Computed values

Formula & Space group & System & experiment & Functional & Remark & Result \\
\hline
cristobalite-type BPO4 & - & neutral phosphorus-on-boron antisite defect (P_B), 30-atom simulation cell, with respect to the elemental phases & - & LDA & doubtful: it includes the strain energy of another functional's geometry & formation energy 5.3 eV \\
Cu2InGaO4 & Pmma & neutral Ga vacancy, 32-atom cell & - & GGA-PBE & - & net spin moment of the cell 3 μB; largest spin moment on one atom 0.240 μB \\
TiGeSi & Fdd2 & (010)-oriented surface, d_slab = 6.4 Å & - & LDA & - & density of states within about 0.2 eV of the Fermi level 0.994 states/eV per atom \\
SnPbSSe & R3m & - & - & GGA-PBEsol & - & lattice constant a 4.182 Å; lattice constant c 20.48 Å \\
CuNi & P4/nmm & (001)-oriented surface, d_slab = 7.0 Å & - & WC & - & density of states at the Fermi level 1.339 states/eV per atom; spin polarisation near the Fermi level -68.76 %; largest spin moment on one atom 0.423 μB \\
BiSbS2I2 & Pmc21 & sheet, 1 layer & - & PET-MAD-S 1.6+D3(BJ) (machine-learned potential) & - & formation energy -0.5 eV/atom \\
Cu2MoTi & Pmn2_1 & (100)-oriented surface, d_slab = 8.8 Å & - & PET-OMat-S (machine-learned potential) & - & surface energy 1.7 J/m2 \\
WMoS2Se2 & P-6m2 & neutral S vacancy, 24-atom cell, from the pure elements & - & LDA & doubtful: it includes the strain energy of another functional's geometry & formation energy 3.9 eV \\
BaNa4Cs & P-6m2 & - & - & GGA-PBEsol & - & formation energy 0.0 eV/atom \\
Al2CrMnO4Cl4 & Fmm2 & - & - & rVV10 & doubtful: the gap is so narrow that the bands may be inverted & mean electron effective mass 0.92 m_e \\
austenite (Fe) & - & - & Fe (fcc, Fm-3m): saturation moment per atom = 2.5 μB (film, metastable fcc, epitaxial, high-spin, lattice constant 3.65 A) & GGA-PBEsol & not the ground state & net magnetic moment 1.0 μB/atom \\
ordered Ge0.8Si0.2 & C2/m & - & Ge0.8Si0.2 (hexagonal (lonsdaleite, 2H) random alloy, P63/mmc): band gap = 0.57 eV (nanostructure, 4 K, photoluminescence) & GLLB-SC & - & calculated smallest direct gap 0.946 eV \\
WMoCuLi2O8 & P1 & - & - & PW91 & - & largest spin moment on one atom 0.564 μB \\
Al & - & (001)-oriented surface, d_slab = 16.1 Å & work function = 4.41 eV (fcc, (001) face) & LDA & - & work function 4.4 eV \\
gamma-GaSe & - & nanosheet, 3 ML & GaSe (phase not stated): ionisation energy = 5.4 eV & rev-vdW-DF2 & doubtful & ionization energy 5.4 eV \\
Pd2InAs & Pmn21 & - & - & WC & - & calculated band gap 0.0 eV \\
Hg2MgSTe2 & P3m1 & vanadium dopant on a magnesium site, on 1 of 4 sublattice sites & - & GGA-PBEsol & doubtful: the moment doesn't fit the electron count, so bands are partly filled on this k-mesh & net spin moment of the cell 2.112 μB; largest spin moment on one atom 1.907 μB \\
ordered Ge0.25Si0.75 & Cmcm & (110)-oriented surface, 19.0 Å thick hydrogen-passivated film & - & HSE06@PBE & - & electron affinity 3.6 eV \\
Mg3ZnO4 & C2/m & (010) surface, 6.0 Å film & - & PBE+D3(BJ) & doubtful: it includes the strain energy of another functional's geometry & surface energy 2.4 J/m2 \\
CrVSe2 & P-3m1 & (10-10)-oriented surface, d_slab = 6.3 Å & - & vdW-DF-cx & not the ground state & work function 4.5 eV \\
ZrPdTe4 & C2/m & - & - & GGA-PBEsol & - & density of states within about 0.4 eV of the Fermi level 0.538 states/eV per atom; Drude plasma energy (mean over directions) 3.621 eV; resistivity times mean free path, ρλ (mean over directions) 19.54 10⁻¹⁶ Ω m² \\
ordered Rb0.4K0.6Cl & C2/m & - & - & PBE0@PBE & - & calculated band gap 7.2 eV \\
Sb2SeSI2 & Pmc2_1 & - & - & PBE+D3 & - & hole mass (harmonic mean over directions) 0.600 m_e; energy of mixing from SbSeI and SbSI in the Pnma structure 4.435 meV/atom \\
TlInI2 & - & sheet & - & LDA & doubtful & ionization energy 4.9 eV \\
Al2Ti & Cmmm & (010)-oriented surface, d_slab = 18.1 Å & - & GGA-PBEsol & - & work function 4.3 eV \\
Ag5O6I & R-3c & neutral hydrogen interstitial (H_i), 24-site supercell & - & GGA-PBEsol & - & calculated gap between filled and empty levels 0.000 eV \\
Pt2Ni3 & C2/m & - & - & rSCAN & - & density of states within about 0.4 eV of the Fermi level 1.091 states/eV per atom; spin polarisation near the Fermi level -65.04 %; largest spin moment on one atom 0.819 μB \\
Pb2GaHg2Pt & R-3m & (11-20)-oriented surface, d_slab = 9.5 Å & - & r²SCAN & - & density of states within about 0.2 eV of the Fermi level 0.390 states/eV per atom \\
beta-AgI & P6_3mc & tellurium dopant on an iodine site (Te_I), on 1 of 18 sublattice sites & - & LDA & doubtful & net spin moment of the cell 0.000 μB; largest spin moment on one atom 0.000 μB \\
ordered NbAs0.5P0.5 & Imm2 & - & - & RPBE & - & density of states within about 0.4 eV of the Fermi level 0.275 states/eV per atom \\
thortveitite (Sc2Si2O7) & - & (110)-oriented surface, d_slab = 15.4 Å & - & GGA-PBE & - & surface energy 0.8 J/m2 \\
antifluorite PtK2Cl6 & - & - & formation enthalpy = -1259 kJ/mol (298.15 K) & GGA-PBEsol & doubtful: it includes the strain energy of another functional's geometry & formation energy -1.3 eV/atom \\